Ba₂AuP (No. 227)
functional: DFT (r2SCAN)
density: 5.67 g/cm³
cohesive energy: 3.77 eV/atom

HgPt(CN)2 (I4/mmm)
functional: r2SCAN+rVV10
volume: 16.0 Å³ per atom

TlLuS₂ (No. 194)
functional: r2SCAN+rVV10
volume: 24.5 Å³ per atom

NiMnS₄ (No. 14)
functional: DFT (r2SCAN)
remark: the magnetic order is undecided
largest atomic moment: 4.22 μB
magnetisation: 0.35 T
size of the spin polarisation at Fermi level: 100 %

Cs3NiO2(O2) (P-1)
functional: r2SCAN+U
remark: the magnetic order is undecided
largest atomic moment: 0.74 μB
magnetisation: 0.06 T
lead of parallel spins over the best other order: 14 meV per magnetic atom

antifluorite potassium selenide (No. 225)
functional: r2SCAN+rVV10
volume: 37.0 Å³ per atom
observed: volume = 37.69 Å³/atom (diffraction)

Mn₃PdRh₂Te₃ (No. 44)
functional: DFT (r2SCAN)
net magnetic moment: 1.46 μB per atom

Rb₂AgLaBr₆ (No. 225)
functional: hybrid DFT (HSE06)
calculated least direct gap: 5.01 eV
density: 3.88 g/cm³
energy above competing phases: 60 meV/atom